First-principles data

formula & symmetry & case & functional & remark & formation energy [eV per atom] & expt. \\
\hline
Hf2 Nb1 O8 W1 & Cmmm & - & DFT (PBEsol) & doubtful: it includes the strain energy of another functional's geometry & -2.87 & - \\
PdCoSi & Amm2 & - & revPBE & doubtful: it includes the strain energy of another functional's geometry & -0.34 & - \\
alpha-CsCrCl$_3$ & - & ferromagnetic & DFT (r2SCAN) & doubtful: it includes the strain energy of another functional's geometry & -1.77 & - \\
Hf1 O4 Si1 & C2 & - & DFT (PBEsol) & doubtful & -3.11 & Hf1 O4 Si1 (I41/amd): formation enthalpy = -2050 kJ/mol, or -3.542 eV/atom (powder, 298 K, drop solution calorimetry) \\
Ba2 S6 Si1 V1 & P$\bar{3}$m1 & - & DFT (PBEsol) & - & -1.33 & - \\
Fe1 In2 Mn1 O6 & P$\bar{6}$m2 & - & DFT (LDA) & doubtful: it includes the strain energy of another functional's geometry & -1.74 & - \\
B1 N2 Sc1 & Cm & - & PW91 & doubtful: it includes the strain energy of another functional's geometry & -1.05 & - \\
As2 Mg1 Pb1 & P3m1 & - & DFT (LDA) & - & -0.12 & - \\
PbSiGe2 & Pmm2 & - & DFT (LDA) & - & 0.23 & - \\
Ba2Sr2Sn3Si5 & Cm & - & revTPSS & doubtful: it includes the strain energy of another functional's geometry & -0.43 & - \\
Cd1 O4 Pb2 Zn1 & P4mm & - & r2SCAN+rVV10 & - & -1.21 & - \\
Ta4B3 & R3m & - & DFT (r2SCAN) & doubtful: it includes the strain energy of another functional's geometry & -0.54 & - \\
La1 Mg1 O4 Y1 & I4mm & - & DFT (r2SCAN) & - & -3.48 & - \\
Bi1 Cr6 Ga1 & P$\bar{6}$m2 & - & SevenNet-0 (machine-learned potential) & - & 0.32 & - \\
Hg3 S2 Te1 & I$\bar{4}$m2 & - & PET-OMAD-S (machine-learned potential) & - & -0.15 & - \\
GaAl2N3 & Cm & Cm order with 44% unlike pairs & DFT (PBEsol) & - & -1.22 & - \\
Al1 Bi2 O6 Ru1 & R3 & - & rSCAN & doubtful: it includes the strain energy of another functional's geometry & -1.67 & - \\
Ge1 O8 Si3 & Pmmm & - & DFT (PBE) & - & -2.34 & - \\
S1 Se2 Sn3 & Cmcm & - & DFT (PBEsol) & - & -0.44 & - \\
TiSiC2 & P63mc & - & DFT (PBEsol) & - & -0.08 & - \\
Cd5Hg3Te8 & Pm & Pm order with 46% unlike pairs & PET-OMat-S (machine-learned potential) & - & -0.34 & - \\
C3 Si1 & R3m & - & DFT (PBE) & - & 0.42 & - \\
Hf1 O6 Sr2 Zr1 & Fm$\bar{3}$m & - & DFT (PBE) & - & -3.27 & - \\
ZrTi3Si8 & C222 & - & SevenNet-l3i5 (machine-learned potential) & - & -0.56 & - \\